Calculations on thorium silicate (space group I4₁/amd, No. 141) with MACE-MPA-0 (machine-learned potential) yield a bulk modulus K of 157 GPa.
Calculations on WMoTe4 (space group Cm) with PET-OMat-S+D3(BJ) (machine-learned potential) yield a bulk modulus K of 50 GPa.
Calculations on In₄GaPAs₄ (space group I4̄m2, No. 119) with DFT (PBEsol) yield a bulk modulus K of 60 GPa.
Calculations on 1T-hafnium diselenide (space group P3̄m1, No. 164) with PBE+D3(BJ) yield a bulk modulus K of 37 GPa.
Calculations on Co2PtCu (space group Pmmm) with EAM (force field) yield a bulk modulus K of 176 GPa.
Calculations on ordered Hf₀.₅Zr₀.₅ (space group R3̄m, No. 166) with DFT (PBE) yield a bulk modulus K of 103 GPa.
Calculations on Ta₂MoCN₂ (space group Amm2, No. 38) with SevenNet-l3i5 (machine-learned potential) yield a bulk modulus K of 331 GPa.
With DFT (PBE), we obtain for Cs₂HF (space group R3̄m, No. 166) (remark: doubtful) a bulk modulus K of 14 GPa.
Calculations on In₃PSb₂ (space group P3m1, No. 156) with PET-MAD-S 1.6 (machine-learned potential) yield a bulk modulus K of 48 GPa.
With EAM (force field), we obtain for NiCu2Al (space group R-3m) a bulk modulus K of 77 GPa.
With PET-OMat-S (machine-learned potential), we obtain for Ti2SiGe (space group P-6m2) a bulk modulus K of 99 GPa.
With MACE-MPA-0 (machine-learned potential), we obtain for ordered AlAs₀.₈Sb₀.₂ (space group I4̄m2, No. 119) a bulk modulus K of 74 GPa.
With PET-OMat-S (machine-learned potential), we obtain for LiFeF₄ (space group Cmmm, No. 65) (remark: not the ground state) a bulk modulus K of 52 GPa.
With PET-OMat-S (machine-learned potential), we obtain for IrCoSi₂ (space group P2₁, No. 4) a bulk modulus K of 234 GPa.
Calculations on MgZnSi₂O₆ (space group R3, No. 146) with DFT (PBE) yield a bulk modulus K of 184 GPa.
Calculations on HfAl2Ru3 (space group P-3m1) with DFT (PBEsol) yield a bulk modulus K of 217 GPa.
Calculations on ordered Sc₀.₇₅Al₀.₂₅N (space group Pm3̄m, No. 221) with DFT (PBE) yield a bulk modulus K of 204 GPa.
Calculations on K₄AgAuAs₂ (space group C2/m, No. 12) with PET-OMAD-S+D3(BJ) (machine-learned potential) yield a bulk modulus K of 27 GPa.
With PBEsol+D3(BJ), we obtain for vacancy-ordered double perovskite cesium tin(IV) iodide a bulk modulus K of 24 GPa.
Experimentally, BiSbSe2Te (alloy, R-3m) has a bulk modulus of 46.5 GPa (high-pressure X-ray diffraction). Calculations on BiSbSe₂Te (space group R3m, No. 160) with SevenNet-0+D3(BJ) (machine-learned potential) yield a bulk modulus K of 45 GPa.
Calculations on HfThSi₂O₈ (space group I4̄m2, No. 119) with DFT (PBEsol) yield a bulk modulus K of 197 GPa.
In experiments on CdSe (P63mc), the bulk modulus is 53 GPa. With WC, we obtain for zinc-blende CdSe (space group F-43m) a bulk modulus K of 54 GPa.
With MACE-MPA-0 (machine-learned potential), we obtain for MoSiC2 (space group R3m) a bulk modulus K of 165 GPa.
With SevenNet-l3i5 (machine-learned potential), we obtain for LuInTa2O8 (space group P2) a bulk modulus K of 155 GPa.
Calculations on Al₃BP₄ (space group P4̄3m, No. 215) with SevenNet-l3i5 (machine-learned potential) yield a bulk modulus K of 108 GPa.
With SevenNet-0 (machine-learned potential), we obtain for BaSrF2I2 (space group P21/m) a bulk modulus K of 17 GPa.
With DFT (PBE), we obtain for K₂BiSbO₆ (space group R3, No. 146) a bulk modulus K of 57 GPa.
Calculations on Mo₄S₃Se₂Te₃ (space group Cm, No. 8) with SevenNet-0+D3(BJ) (machine-learned potential) yield a bulk modulus K of 50 GPa.
With DFT (LDA), we obtain for Ge₅C₃ (space group P4̄3m, No. 215) a bulk modulus K of 145 GPa.
With DFT (PBEsol), we obtain for Ca₃Ag₃SbP₂ (space group P6̄2m, No. 189) a bulk modulus K of 70 GPa.
With PET-OMAD-S (machine-learned potential), we obtain for NbMoB₄ (space group Immm, No. 71) a bulk modulus K of 273 GPa.
With MACE-MPA-0 (machine-learned potential), we obtain for RuIrCo (space group Imm2, No. 44) a bulk modulus K of 293 GPa.